First-principles data

| Compound | Space group | Case | measured | Theory | Remark | Result |
|---|---|---|---|---|---|---|
| Pb2TeBrCl | C2/m | - | - | hybrid DFT (HSE06) | - | calculated bandgap energy 2.34 eV |
| trigonal BaSi2 | P-3m1 | biaxially strained by -0.75% in the (11-20) plane | - | DFT (LDA) | - | density of states N(E) averaged over approximately E_F ± 0.2 eV 0.336 states/eV per atom; average v_F 5.744 10⁵ m/s; free-carrier plasma energy averaged over all directions 3.810 eV |
| Fr2Na3Cl5 | C2/m | - | - | hybrid DFT (HSE06) | - | calculated bandgap energy 5.66 eV |
| CaFeMnGe2 | I-4m2 | - | - | PBEsol+DMFT | - | highest long-lived on-site d-electron moment in the paramagnetic (PM) phase 2.893 μ_B; largest equal-time local magnetic moment of any d shell 3.216 μ_B |
| AuSnSb | Pmn21 | - | - | DFT (PBEsol) | - | softest optical mode frequency at q = 0 (negative if unstable) 44.27 cm-1; λ 0.428; electronic mean free path ℓ at 300 K 8.765 nm |
| M-type LuTaO4 | C2/c | -1.6% biaxial strain in the (001) plane | - | HSE06+BSE | doubtful | E_b (lowest direct exciton) 0.735 eV; first bright exciton energy E_X 5.240 eV; refractive index n at 589 nm with electron-hole interaction 2.198 |
| PbO2 | I4/m | uniaxial strain ε = -4.5% along [110] | - | DFT (r2SCAN) | - | softest optical mode frequency at q = 0 (negative if unstable) 46.16 cm-1 |
| CaSrSTe | R3m | - | - | WC | - | m_e* 0.39 m_0 |
| Ga8Sb5As3 | I-4m2 | - | - | PET-MAD-S 1.6+D3(BJ) (machine-learned potential) | - | average volume per atom 26.1 Å3/atom |
| TiFeCoSi | F-43m | biaxially strained by +0.75% in the (001) plane | - | DFT (PBEsol) | without LO-TO splitting | top zone-centre optical mode 343 cm-1 |
| NiRh2 | I4/mmm | on the lattice of IrRh2 | - | DFT (PBEsol) | - | density of states N(E) averaged over approximately E_F ± 0.2 eV 1.883 states/eV per atom; average v_F 2.996 10⁵ m/s; spin polarization around the Fermi energy -5.36 %; highest spin moment of any atom 0.541 μ_B; free-carrier plasma energy averaged over all directions 6.598 eV; ab-plane unscreened plasma frequency 6.716 eV |
| HfNb2N | P4/nmm | biaxially strained by +3% in the (001) plane, cell otherwise fixed | - | DFT (r2SCAN) | doubtful: the average over energy may be far from the value at the Fermi level itself, and can even change the other way | density of states N(E) averaged over approximately E_F ± 0.2 eV 0.693 states/eV per atom |
| In3Ga4As7 | R3m | - | - | DFT (r2SCAN) | - | formation energy from the elements -0.40 eV/atom |
| NaMgBN2 | I-4m2 | - | - | hybrid DFT (HSE06) | - | calculated minimum direct band gap 4.111 eV |
| orthorhombic CdP2 | - | - | volume = 23.07 Å³/atom (diffraction) | DFT (r2SCAN) | - | average volume per atom 23.4 Å3/atom |
| Ba2Ca2Ag3AuBi4 | Cm | - | - | PET-OMat-S (machine-learned potential) | - | average volume per atom 30.6 Å3/atom |